At the vdW-DF3-opt2 level, zinc-blende ZnTe shows a theoretical band gap of 1.1 eV. Experiment gives it a band gap of 2.28 eV (cubic, 300 K, direct). According to RPBE, 3R-CuGaO<sub>2</sub> has a highest phonon at Γ with LO-TO splitting of 683 cm⁻¹. According to G₀W₀@HSE06, zinc-blende GaP (space group F-43m) (at the r2SCAN geometry) has a theoretical least direct gap of 3.06 eV. In experiments on it, the smallest direct gap is 2.9 eV (extrapolated to 0 K, photoconductivity). At the PBEsol level, Cs<sub>3</sub>Sb<sub>2</sub>Br<sub>9</sub> (space group P-3m1) shows a formation energy of -1.2 eV/atom. According to vdW-DF2, Cs<sub>2</sub>Hg<sub>6</sub>S<sub>7</sub> (space group P4<sub>2</sub>nm) has a volume of 32 Å³/atom. Experiment gives Cs2Hg6S7 (P42nm) a volume of 27.62 Å³/atom (215 K, diffraction). According to G₀W₀@PBE, spinel CdIn<sub>2</sub>O<sub>4</sub> (at the r2SCAN geometry) has a theoretical band gap of 2.4 eV. At the PBEsol level, K<sub>2</sub>EuSiSe<sub>5</sub> (space group P2<sub>1</sub>/c) shows a volume of 27 Å³/atom. In experiments on it, the volume is 28.44 Å³/atom (171 K, diffraction). According to r²SCAN, chalcopyrite TlCuSe<sub>2</sub> has a lattice constant a of 5.890 Å and a lattice constant c of 11.838 Å. Experiment gives it a = 5.844, c = 11.65 Å (chalcopyrite, 298 K, low-temperature form). According to B3LYP, Ba(N<sub>3</sub>)<sub>2</sub> (space group P2<sub>1</sub>/m) has a theoretical least direct gap of 5.44 eV. According to SCAN, zinc-blende ZnSe has an isotropic shear modulus of 30.7 GPa, an isotropic Young's modulus of 79.7 GPa, an isotropic Poisson's ratio of 0.298, an elastic constant C11 of 90.4 GPa, an elastic constant C12 of 53.3 GPa and an elastic constant C13 of 53.3 GPa. Experiment gives it a shear modulus of 29.1 GPa, a Young's modulus of 67.2 GPa (cubic), a Poisson's ratio of 0.29, a C11 of 81 GPa (298 K) and a C12 of 48.8 GPa (298 K). According to PBE, Mg<sub>7</sub>Si<sub>4</sub>O<sub>14</sub>(OH)<sub>2</sub> (space group C2) has a lattice constant a of 10.332 Å, a lattice constant b of 11.735 Å, a lattice constant c of 5.727 Å and a cell angle β of 126.46 degrees. At the LDA level, B20 MnSi (space group P2<sub>1</sub>3) shows a formation energy of -0.5 eV/atom. In the lab, it shows a formation enthalpy of -60 kJ/mol, or -0.311 eV/atom. According to BLYP, K2Zn(CN)4 (space group Fd-3m) has an isotropic shear modulus of 5.00 GPa, an isotropic Young's modulus of 13.5 GPa, an isotropic Poisson's ratio of 0.352, an elastic constant C11 of 23.4 GPa, an elastic constant C12 of 11.1 GPa and an elastic constant C13 of 11.1 GPa. According to HSEsol, orthorhombic CaSnO<sub>3</sub> has a bulk modulus of 177 GPa. As measured, it has a bulk modulus of 163 GPa (high-pressure diffraction). According to PBE+D3, Cr<sub>23</sub>C<sub>6</sub> (space group Fm-3m) has a magnetic moment of 0.0 μB/atom. According to HSE06+D3, Bi<sub>4</sub>Si<sub>3</sub>O<sub>12</sub> (space group I-43d) has a theoretical least direct gap of 5.46 eV. In the lab, Bi4Si3O12 (I-43d) shows an optical gap of 4.35 eV (single crystal, transmission cut-off wavelength).